With optB88-vdW, we obtain for alpha-GeSe (No. 62) a calculated smallest direct gap of 0.896 eV. In the lab, it shows a smallest direct gap of 1.15 eV (single crystal, room-temperature absorption). With r2SCAN, we obtain for the tetragonal scheelite BiVO4(001) surface (8.7 Å film) a calculated smallest direct gap of 2.278 eV. Calculations on a free-standing 2D crystal of ordered SnS1.5Se0.5 (No. 8) (1 layer) with HSE06 yield a calculated smallest direct gap of 1.889 eV. With HSE06@PBE, we obtain for the ordered AlP0.5As0.5(11-20) surface (No. 156) (7.9 Å film) a calculated smallest direct gap of 2.456 eV. Calculations on the wurtzite BP(10-10) surface (8.3 Å film) with LDA yield a calculated smallest direct gap of 1.718 eV. Experimentally, BP (F-43m) has a smallest direct gap of 4.25 eV (film, photo- and electroreflectance). Calculations on wurtzite CdTe with optB88-vdW yield a calculated smallest direct gap of 0.533 eV. When CdTe (P63mc) is measured, the band gap is 1.47 eV (film, UV-Vis absorption). With HSE06@PBE, we obtain for a (100) film of Ga2PAs (about 8 Å thick ({11-20} on the underlying hexagonal axes), with Sb for the outermost As) a calculated smallest direct gap of 2.303 eV. With revTPSS, we obtain for the CsKSe(110) surface (No. 216) (11.3 Å film) a calculated smallest direct gap of 2.079 eV. With HSE06@PBE, we obtain for the MgCd2SeTe2(010) surface (No. 8) (4.5 Å film) a calculated smallest direct gap of 3.032 eV. With HSE06, we obtain for the ordered Zr0.5Hf0.5O2(100) surface (No. 119) (6.0 Å film) a calculated smallest direct gap of 5.502 eV. Calculations on a (110) film of CsI (about 10 Å thick, with Tl for the outermost Cs) with r2SCAN yield a calculated smallest direct gap of 2.491 eV. Calculations on Sc2O3 (No. 148) with PBE yield a calculated smallest direct gap of 4.163 eV. Experiment gives Sc2O3 (Ia-3) a band gap of 6.0 eV (approximate). Calculations on a free-standing 2D crystal of Sb2S3 (No. 62) (2 layers) with PBE0@PBE yield a calculated smallest direct gap of 2.542 eV. As measured, bulk Sb2S3 (Pnma) has a smallest direct gap of 1.72 eV (single crystal, direct, optical absorption). Calculations on ordered In0.5Ga0.5Se (No. 160) with HSE06@PBE yield a calculated smallest direct gap of 0.947 eV. Calculations on the wurtzite-derived MgGeN2(010) surface (10.0 Å film) with PBE0@PBE yield a calculated smallest direct gap of 4.147 eV. As measured, MgGeN2 (Pna21) has a band gap of 4.28 eV (film, optical transmittance). With r2SCAN, we obtain for the Cd2Hg3Se2Te3(010) surface (No. 8) (6.9 Å film) a calculated smallest direct gap of 1.279 eV. Calculations on the (010) surface of Ga3PAs2 (Imm2) (18.0 Å film) with r2SCAN yield a calculated smallest direct gap of 1.402 eV. With PBEsol, we obtain for the MgSiN2(11-20) surface (No. 166) (8.5 Å film) a calculated smallest direct gap of 2.396 eV. Measurements on MgSiN2 (Pna21) find a smallest direct gap of 6.35 eV (film, optical transmittance). Calculations on a sheet of BiSbSTe2 (R3m) (2 layers) with HSE06 yield a calculated smallest direct gap of 0.807 eV. Calculations on the CuPt-ordered Al0.5Ga0.5As(11-20) surface (8.1 Å film) with HSE06@PBE yield a calculated smallest direct gap of 2.009 eV. Calculations on the In2GaAl2As5(010) surface (No. 8) (8.4 Å film) with PBE yield a calculated smallest direct gap of 1.239 eV. With PW91, we obtain for GeO2 (No. 96) a calculated smallest direct gap of 3.266 eV. In experiments on GeO2 (rutile, P42/mnm), the band gap is 4.68 eV. With HSE06@PBE, we obtain for the MgZn2SeTe2(010) surface (No. 44) (6.4 Å film) a calculated smallest direct gap of 2.247 eV. With LDA (VWN), we obtain for a free-standing 2D crystal of PbSb2Te4 (No. 166) (2 layers) a calculated smallest direct gap of 0.431 eV. Calculations on the SnSi2Ge3(100) surface (No. 119) (8.2 Å film, hydrogen-capped) with PBE yield a calculated smallest direct gap of 0.875 eV. Calculations on a free-standing 2D crystal of Ge2NBr (No. 31) (2 layers) with optB88-vdW yield a calculated smallest direct gap of 1.205 eV. With HSE06@PBE, we obtain for NaLiAsPN4 (No. 82) a calculated smallest direct gap of 5.956 eV. Calculations on the Ga2AlP2Sb(11-20) surface (No. 156) (8.1 Å film) with HSE06 yield a calculated smallest direct gap of 1.945 eV. With HSE06@PBE, we obtain for a free-standing 2D crystal of α-Bi2Se3 (2 layers) a calculated smallest direct gap of 0.866 eV. Measurements on Bi2Se3 (tetradymite-type layered, R-3m) find an optical gap of 0.52 eV (few layers, film, 6 layers, optical absorption). Calculations on the CdHfAs2O8(100) surface (No. 119) (3.4 Å film) with PBE yield a calculated smallest direct gap of 2.051 eV. Calculations on a free-standing 2D crystal of BiSbSe3 (No. 160) (2 layers) with PBE yield a calculated smallest direct gap of 0.418 eV. Calculations on the CaMg2Sb2(0001) surface (No. 164) (15.2 Å film) with HSE06@PBE yield a calculated smallest direct gap of 2.237 eV.